Computed values

DFT (r2SCAN) run on Al₆P₅As in C222, orthorhombic, +2.4% uniaxial strain along [010], other dimensions held finished: calculated bandgap energy = 1.80 eV
hybrid DFT (HSE06) run on PdRb₂F₃Br in Amm2, orthorhombic (remark: doubtful) finished: directionally averaged hole effective mass (harmonic mean) = 1.895 m₀
DFT (r2SCAN) run on L12 ZrRh3 in Pm-3m, +3.6% biaxial strain in the (111) plane, other dimensions held finished: minimum optical phonon frequency ω_min at the Γ point (imaginary modes negative) = 118.7 1/cm
MACE-MPA-0 (machine-learned potential) run on LiY2O3H in Immm finished: V/N = 10.7 Å3/atom
DFT-PBEsol run on mercury(II) fluoride (HgF₂) in Fm3̄m, cubic finished: calculated minimum direct energy gap = 0.690 eV
DFT (r2SCAN) run on AgGeNO in Pmc2₁, orthorhombic finished: average electron effective mass = 0.40 m₀
DFT-PBEsol run on TiWIrAl3 in Amm2 finished: ΔHf = -0.44 eV/atom
BLYP run on Ag3AsSe4 in P-43m, -1.6% biaxial strain in the (111) plane finished: V/N = 29.3 Å3/atom
DFT-PBEsol run on La2NCl in R-3m (remark: without LO-TO splitting) finished: highest Γ-point phonon frequency = 369 1/cm
DFT-PBEsol run on Al₂Ge₂O₇ in C2/m, monoclinic finished: V/N = 10.8 Å3/atom [experiment: Al2Ge2O7 (C2/c): volume = 11.39 Å³/atom (diffraction)]
BEEF-vdW run on CuAu₂ in I4/mmm, tetragonal finished: ρλ figure of merit for basal-plane transport = 8.333 10⁻¹⁶ Ω m², out-of-plane (c-axis) ρλ product = 9.275 10⁻¹⁶ Ω m²
PET-OMAD-S (machine-learned potential) run on Cd3Hg2Se5 in R3m finished: minimum optical phonon frequency ω_min at the Γ point (imaginary modes negative) = 17.91 1/cm